{"compound": "HgZnSeTe", "space_group": "P3m1", "method": "PBEsol", "atomic volume [Å³ per atom]": 28.4}
{"compound": "C1 N3 Zr4", "space_group": "Pm3̄m, #221", "method": "PBE", "atomic volume [Å³ per atom]": 12.4}
{"compound": "beta1-NiZn", "method": "WC", "atomic volume [Å³ per atom]": 11.5, "measured": "volume = 12.19 Å³/atom (diffraction)"}
{"compound": "Ge1 Pd2 Pt2 Si3", "space_group": "Pm, #6", "method": "MACE-MPA-0 (machine-learned potential)", "atomic volume [Å³ per atom]": 15.4}
{"compound": "Li2PdH4", "space_group": "I4/mmm", "system": "+1.5% biaxial strain in the (001) plane", "method": "PBE", "atomic volume [Å³ per atom]": 9.7}
{"compound": "C1 Ge2 Pb1 Si2", "space_group": "Cm, #8", "method": "r²SCAN", "atomic volume [Å³ per atom]": 19.6}
{"compound": "Au1 Cu1 Sn2", "space_group": "R3, #146", "system": "biaxially strained by -1% in the (0001) plane", "method": "PBE", "atomic volume [Å³ per atom]": 21.4}
{"compound": "24R-ZnS", "space_group": "R3m", "system": "+1.5% biaxial strain in the (11-20) plane", "method": "Stillinger-Weber (force field)", "atomic volume [Å³ per atom]": 20.0, "measured": "unstrained ZnS (P63mc): volume = 19.81 Å³/atom (diffraction)"}
{"compound": "Mo3 W2", "space_group": "C2/m, #12", "method": "PET-OMAD-S (machine-learned potential)", "atomic volume [Å³ per atom]": 15.5}
{"compound": "Fe1 Se1", "space_group": "P4/nmm, #129", "method": "r2SCAN+rVV10", "remark": "not the ground state; doubtful", "atomic volume [Å³ per atom]": 18.1, "measured": "volume = 19.65 Å³/atom (293 K, diffraction)"}
{"compound": "Cd1 Cl2 F2 Rb2", "space_group": "P4/mmm, #123", "method": "PET-MAD-S 1.6+D3(BJ) (machine-learned potential)", "atomic volume [Å³ per atom]": 26.7}
{"compound": "γ-Si3N4", "space_group": "Fd-3m", "system": "-0.75% biaxial strain in the (001) plane", "method": "MACE-MPA-0 (machine-learned potential)", "atomic volume [Å³ per atom]": 8.4, "measured": "unstrained Si3N4 (P63/m): volume = 10.39 Å³/atom (200 K, diffraction)"}
{"compound": "Au", "method": "EAM (force field)", "atomic volume [Å³ per atom]": 16.8, "measured": "volume = 16.88 Å³/atom (293 K, diffraction)"}
{"compound": "Cd2 Se1 Te4 Zn3", "space_group": "R3m, #160", "system": "uniaxial strain ∥ [11̄00]: -1.6%", "method": "Stillinger-Weber (force field)", "atomic volume [Å³ per atom]": 29.1}
{"compound": "Fe1 Se1 Te1", "space_group": "Pmn2₁, #31", "method": "PET-OMat-S (machine-learned potential)", "atomic volume [Å³ per atom]": 18.9}
{"compound": "Pb1 Sn1 Te2", "space_group": "R3̄m, #166", "method": "LDA", "atomic volume [Å³ per atom]": 31.9}